DFT results

| Compound | Symmetry | Case | Functional | Result | lab value |
|---|---|---|---|---|---|
| F9K3Mn2 | R3m, rhombohedral | - | r2SCAN+U | calculated band gap 0.60 eV | - |
| I2Te2Th | C2/m, monoclinic | - | HSE | calculated band gap 1.43 eV | - |
| CsNaS3Zr | Cmcm, orthorhombic | - | r2SCAN+rVV10 | net moment 0.00 μB/atom | - |
| BaMg2P2 | P-3m1 | - | diffusion Monte Carlo on cohesion (with LDA's fixed nodes, against r2SCAN+rVV10) | correction by diffusion Monte Carlo to the cohesive energy -0.24 eV per atom | - |
| Cd2Hg5I10Se2 | Amm2, orthorhombic | - | GGA-PBE | volume 75.3 Å³/atom | - |
| Ni4SnZr | F-43m, cubic | - | GGA-PBEsol | net moment 0.00 μB/atom | - |
| Co3Ru | P6_3/mmc, hexagonal | - | r²SCAN | largest atomic moment 1.94 μB; magnetisation 1.63 T; size of the spin polarisation at Fermi level 32 %; lead of parallel spins over the best other order 19 meV per magnetic atom | - |
| K2AgAuCl6 | C2/m | gap: HSE06, wavelength: 589, thickness: 500 | r2SCAN+rVV10 with independent particles and HSE06's gap | electronic permittivity by independent particles 6.60 | - |
| AlLuNi | P-62m, hexagonal | - | r²SCAN | volume 17.0 Å³/atom | - |
| Co2Mn2Zn | P4_12_12, tetragonal | - | r²SCAN | largest atomic moment 3.61 μB; magnetisation 1.93 T; size of the spin polarisation at Fermi level 32 %; lead of parallel spins over the best other order 68 meV per magnetic atom | - |
| Zr2Ir2Si | C2/m | - | GGA-PBE | density 11.20 g/cm³; energy above competing phases 135 meV/atom; cohesive energy 7.22 eV/atom; states at Fermi level 0.61 per eV per atom | - |
| manganese diboride (MnB2) | R-3m, rhombohedral | - | r²SCAN | volume 8.0 Å³/atom | MnB2 (P6/mmm): volume 7.92 Å³/atom (diffraction) |
| FeInF6 | Imma | - | r2SCAN+U | largest atomic moment 4.10 μB; magnetisation 0.00 T; lead of parallel spins over the best other order -47 meV per magnetic atom | - |
| Ag3Li3S6Sb2 | P1, triclinic | - | HSE | calculated least direct gap 2.78 eV | - |
| OH2I2Cl | C2 | - | r2SCAN+D4 | energy of formation -0.57 eV/atom | - |
| Cr2Ga4Lu | I4/mmm, tetragonal | - | r²SCAN | net moment 0.00 μB/atom | - |
| NbO4V | I4_1md, tetragonal | - | r2SCAN+rVV10 | volume 10.9 Å³/atom | - |
| CoTi3Zn2Zr3 | P-62m, hexagonal | - | GGA-PBE | density 6.26 g/cm³; energy above competing phases 26 meV/atom; cohesive energy 4.83 eV/atom; states at Fermi level 1.42 per eV per atom | - |
| Cr2Li2O11Si2 | P1, triclinic | compare: mixture | GGA-PBEsol | band gap in PBEsol 2.56 eV | - |
| BiI3Sr3 | R-3c, rhombohedral | - | r²SCAN | calculated band gap 1.02 eV | - |
| Fe4ZrN5 | I-4m2 | - | r²SCAN | net moment 0.00 μB/atom | - |
| B2CoDy | Pnma, orthorhombic | - | GGA-PBE | volume 11.5 Å³/atom | - |
| MnVO3 | Cc | - | r²SCAN | largest atomic moment 3.76 μB; magnetisation 1.37 T; size of the spin polarisation at Fermi level 100 %; lead of parallel spins over the best other order 13.6 meV per magnetic atom | - |
| AgAl5S8 | C2/m, monoclinic | - | r²SCAN | density 3.33 g/cm³; energy above competing phases 156 meV/atom; cohesive energy 4.16 eV/atom | Ag0.5Al2.5S4 (alloy, spinel, Fd-3m): density 3.26 g/cm³ (X-ray density) |
| cobaltic fluoride (CoF3) | P4_2/mnm, tetragonal | - | r2SCANh | net moment 0.00 μB/atom | - |
| CsMoF4 | P2/m | - | r²SCAN | net moment 0.00 μB/atom | - |
| SrNb2O6 | P63/mcm | - | r2SCAN, of the electrons alone | refractive index 2.025; birefringence 0.378 | - |
| CsNiPdF5 | Imma | - | r2SCAN+rVV10 | density 5.24 g/cm³; energy above competing phases 7 meV/atom; cohesive energy 4.03 eV/atom | - |
| As2Rh4SnSr | P4/mmm, tetragonal | spin-restricted | r²SCAN | shear modulus 52 GPa; Young's modulus 133 GPa | - |
| uranyl dibromide (UO2Br2) | Pnma, orthorhombic | - | r2SCAN+U | volume 23.7 Å³/atom | - |
| BBe2BrO3 | R-3c, rhombohedral | - | r²SCAN | density 2.77 g/cm³; energy above competing phases -66 meV/atom; cohesive energy 5.88 eV/atom | - |
| F4Na2Zn | Pbam, orthorhombic | - | HSE | calculated least direct gap 7.10 eV | - |